First-principles data

Crystal & Symmetry & expt. & Method & Remark & Highest Γ-point phonon frequency [1/cm] \\
\hline
Cs2S & P-3m1 & - & r2SCAN+rVV10 & without LO-TO splitting & 145 \\
Ba$_{2}$B$_{3}$S$_{6}$Br & R32 & - & HSE & without LO-TO splitting & 957 \\
NaGe$_{2}$N$_{3}$ & Cmc2$_{1}$ & - & r²SCAN & without LO-TO splitting & 922 \\
PmTaO$_{4}$ & P2/c & - & r²SCAN & without LO-TO splitting & 808 \\
InTiNbN4 & Ima2 & - & r²SCAN & without LO-TO splitting & 823 \\
enargite-type Cu$_{3}$PSe$_{4}$ & - & - & r²SCAN & without LO-TO splitting & 377 \\
HfTiO$_{4}$ & P2/c & - & r²SCAN & without LO-TO splitting & 802 \\
MgHg2ZnS4 & I-42m & - & r²SCAN & without LO-TO splitting & 335 \\
Ba$_{5}$Zr$_{3}$Ti$_{2}$O$_{15}$ & R$\bar{3}$m & - & r²SCAN & without LO-TO splitting & 795 \\
Bi2O2S & Pnnm & - & r²SCAN & without LO-TO splitting & 546 \\
Na2SiN2 & Pbcn & - & r²SCAN & without LO-TO splitting & 891 \\
K$_{3}$Nb$_{3}$O$_{6}$(BO$_{3}$)$_{2}$ & P31m & - & r²SCAN & without LO-TO splitting & 1329 \\
K$_{2}$TiF$_{6}$ & P$\bar{3}$m1 & highest zone-centre phonon = 614 cm⁻¹ (trigonal, powder, Raman and INS) & r²SCAN & without LO-TO splitting & 605 \\
KB2F7 & Pc & - & r2SCAN+rVV10 & without LO-TO splitting & 1310 \\
GeNF & P213 & - & r²SCAN & without LO-TO splitting & 811 \\
LiSi$_{5}$BO$_{12}$ & P2$_{1}$ & - & r2SCAN+rVV10 & without LO-TO splitting & 1205 \\
Lu$_{2}$ZnSe$_{4}$ & Fd$\bar{3}$m & - & r2SCAN+rVV10 & without LO-TO splitting & 217 \\
NaBi$_{3}$O$_{4}$Br$_{2}$ & Amm2 & - & r²SCAN & without LO-TO splitting & 558 \\
KTaSiS$_{5}$ & P1 & - & r2SCAN+rVV10 & without LO-TO splitting & 571 \\
KScO$_{2}$ & R$\bar{3}$m & - & r²SCAN & without LO-TO splitting & 534 \\
LaCuGeTe$_{3}$ & Cmcm & - & r2SCAN+rVV10 & without LO-TO splitting & 159 \\
PbSn(AsO$_{4}$)$_{2}$ & C2/m & - & r²SCAN & without LO-TO splitting & 923 \\
LiHgB$_{3}$O$_{6}$ & P2$_{1}$/c & - & r²SCAN & without LO-TO splitting & 1555 \\
Hf3F11 & C2 & - & r²SCAN & without LO-TO splitting & 680 \\
Ruddlesden-Popper Ba2SnO4 & I4/mmm & - & r²SCAN & without LO-TO splitting & 604 \\
KTaW$_{2}$O$_{9}$ & P3m1 & - & r²SCAN & without LO-TO splitting & 1017 \\
LiZr$_{2}$N$_{3}$ & Cmcm & - & r²SCAN & without LO-TO splitting & 764 \\
Na5LuMo4O16 & I41/a & - & r²SCAN & without LO-TO splitting & 935 \\
NaBP$_{2}$O$_{7}$ & Aem2 & - & r2SCAN+rVV10 & without LO-TO splitting & 1312 \\
InI & Cmcm & - & GGA-PBEsol & without LO-TO splitting & 88 \\
Lu3In3SiF22 & Fm-3m & - & r²SCAN & without LO-TO splitting & 744 \\
InGaS$_{2}$ & Pmn2$_{1}$ & - & r2SCAN+rVV10 & without LO-TO splitting & 373 \\